zincblende gallium antimonide, -2% biaxial strain in the (001) plane / GGA-PBEsol / V/N: 27.9 A^3/atom
InGeS₃ [C2/m], -2% biaxial strain in the (001) plane / rVV10 / V/N: 23.3 A^3/atom
CdI2-type silicon disulfide, +1% uniaxial strain along [11-20] / r²SCAN+rVV10 / V/N: 18.4 A^3/atom; vs experiment: unstrained SiS2 (I-42d): volume 21.34 Å³/atom (diffraction)
Ca2IrZnC [P4/mmm] / r²SCAN / V/N: 19.9 A^3/atom
CV2 [P-3m1] / HSE / V/N: 10.5 A^3/atom; vs experiment: CV2 (Pbcn): volume 10.99 Å³/atom (diffraction)
ZnInAsTe [R3m] / GGA-PBEsol / V/N: 28.1 A^3/atom
VGa [Cmcm] / r²SCAN / V/N: 13.9 A^3/atom
ZrSnSSe₃ [Cm] / PET-MAD-S 1.6+D3(BJ) (machine-learned potential) / V/N: 25.2 A^3/atom
Ta5Rh2 [I4/mmm] / HSE / V/N: 16.9 A^3/atom
cubic K₂LiAlH₆, at 4.5 GPa / r²SCAN+D3(BJ)-ATM / V/N: 10.3 A^3/atom
HgMg4SSe4 [R3m] / GGA-PBEsol / V/N: 25.9 A^3/atom
CuAu-ordered CuInTe2 [P-4m2] / PET-MAD-S 1.6 (machine-learned potential) / V/N: 30.3 A^3/atom; vs experiment: CuInTe2 (I-42d): volume 29.33 Å³/atom (diffraction)
SrPbBr₂Cl₂ [P4̄m2] / r²SCAN+rVV10 / V/N: 30.6 A^3/atom
HfBC [P6₃/mmc] / r²SCAN / V/N: 9.4 A^3/atom
Hg2Zn3Se2Te3 [R3m] / HSE / V/N: 29.1 A^3/atom
K₂TaNbO₆ [Imm2] / GGA-PBEsol / V/N: 12.7 A^3/atom
IrO2 [P42/mnm] / DFT-LDA / V/N: 10.4 A^3/atom; vs experiment: volume 10.68 Å³/atom (diffraction)
ZrSi2-type hafnium disilicide / PET-OMAD-S (machine-learned potential) / V/N: 15.9 A^3/atom; vs experiment: volume 16.23 Å³/atom (diffraction)
HfZrTaN₃ [C2/c] / PET-OMAD-S (machine-learned potential) / V/N: 11.2 A^3/atom
NbMo7C4 [P3m1] / HSE / V/N: 12.4 A^3/atom
orthorhombic perovskite yttrium scandate / GGA-PBEsol / V/N: 12.1 A^3/atom
RuIn₃ [P4₂/mnm] / MACE-MPA-0 (machine-learned potential) / V/N: 22.8 A^3/atom
ordered PbS₀.₅Se₀.₅ [I4₁/amd], at 2 GPa / r²SCAN+rVV10 / V/N: 26.7 A^3/atom
beta-Ge3N4 [P63/m], at 5 GPa / r²SCAN / V/N: 12.0 A^3/atom
Mg2BeS3 [Cc] / PET-OMat-S+D3(BJ) (machine-learned potential) / V/N: 19.1 A^3/atom
PtPbBiO₆ [P312], +1.2% biaxial strain in the (0001) plane / HSE / V/N: 13.8 A^3/atom
In2BiSbS6 [Pmn21], -0.75% biaxial strain in the (100) plane / MACE-MPA-0 (machine-learned potential) / V/N: 25.3 A^3/atom
CaInPd2 [P4/mmm] / TPSS / V/N: 18.9 A^3/atom
Zr₂PdAu₃Al₂ [P3m1] / GGA-PBEsol / V/N: 17.8 A^3/atom
MoSbBi [I4/mmm], at 1 GPa / r²SCAN+D3(BJ) / V/N: 24.6 A^3/atom
IrSn₂ [I4/mcm] / r²SCAN / V/N: 19.8 A^3/atom; vs experiment: IrSn2 (Fm-3m): volume 21.22 Å³/atom (diffraction)
SrH₄O₂BrCl [Cm] / MS1 / V/N: 19.1 A^3/atom